Pt$_2$GaSi$_3$ [R3m, rhombohedral] by DFT-r2SCAN → bulk modulus B$_0$ 162 GPa
Ba$_9$Sn$_{11}$O$_{30}$ [P1, triclinic] by DFT-r2SCAN → bulk modulus B$_0$ 153 GPa
Zr$_{19}$Te$_{36}$ [P$\bar{3}$m1, trigonal] by DFT-r2SCAN → bulk modulus B$_0$ 34 GPa
In$_2$Al$_4$O$_9$ [P$\bar{3}$c1, trigonal] by DFT-r2SCAN → bulk modulus B$_0$ 224 GPa
Cs$_2$C$_{14}$Te$_3$ [P$\bar{1}$, triclinic] by r2SCAN+rVV10 → bulk modulus B$_0$ 58 GPa
Sr$_2$BiRuO$_6$ [C2/m, monoclinic] by DFT-r2SCAN → bulk modulus B$_0$ 137 GPa
Y$_2$Ni$_{17}$ [P6$_3$/mmc, hexagonal] by DFT-r2SCAN → bulk modulus B$_0$ 173 GPa
Th2S3-type dititanium trioxide [Pnma, orthorhombic] by r2SCAN+U → bulk modulus B$_0$ 209 GPa; vs expt.: bulk modulus = 258.3 GPa (powder, synchrotron X-ray diffraction under pressure)